DFT results

Q: What does r²SCAN give for CaRhAl₄Si₂ in P4/mmm, no. 123 (lattice fixed to that of SrRhAl₄Si₂)?
A: The resistivity from phonons at 300 K (in the basal plane) is 24.94 μΩ cm, the resistivity from phonons at 300 K (along c) is 43.72 μΩ cm, the electron-phonon coupling constant λ is 0.345 and the electrons' mean free path at 300 K is 10.08 nm.

Task: estimate the optB88-vdW result for enargite-type copper thiophosphate (-1.6% isotropic strain within the (001) plane).
Answer: calculated band gap 1.1 eV

Task: estimate the r²SCAN result for Pt₂Ag₃ in Immm, no. 71.
Answer: density of states within about 0.2 eV of the Fermi level 0.396 states/eV per atom

Task: estimate the rVV10 result for AcF₂I in P3̄m1, no. 164 (-2.4% [11̄00] uniaxial strain).
Answer: lowest optical phonon at the zone centre (negative if imaginary) 34.00 cm⁻¹

Q: What does PET-OMat-S (machine-learned potential) give for Cu2HgPbS4 in I-42m (-1% biaxial strain in the (001) plane) (remark: without LO-TO splitting)?
A: The highest zone-center phonon frequency is 274 cm-1.

Task: estimate the SevenNet-0 (machine-learned potential) result for Mg₂CdPd₃Zn₂ in Immm, no. 71 (remark: without LO-TO splitting).
Answer: highest zone-center phonon frequency 228 cm-1

Q: What does r²SCAN give for GeSn9 in R3m (+3% biaxial strain in the (0001) plane, other dimensions held)?
A: The mean distance to the nearest neighbour is 2.833 Å, the shortest distance from Ge to its first shell of neighbours is 2.690 Å and the longest distance from Ge to its first shell of neighbours is 2.834 Å.

Task: estimate the PET-OMAD-S (machine-learned potential) result for SiS₂ (silicon disulfide) in Pna2₁, no. 33 (-0.75% isotropic strain within the (001) plane).
Answer: volume 21 Å³/atom
In the lab, unstrained SiS2 (I-42d) shows a volume of 21.34 Å³/atom (diffraction).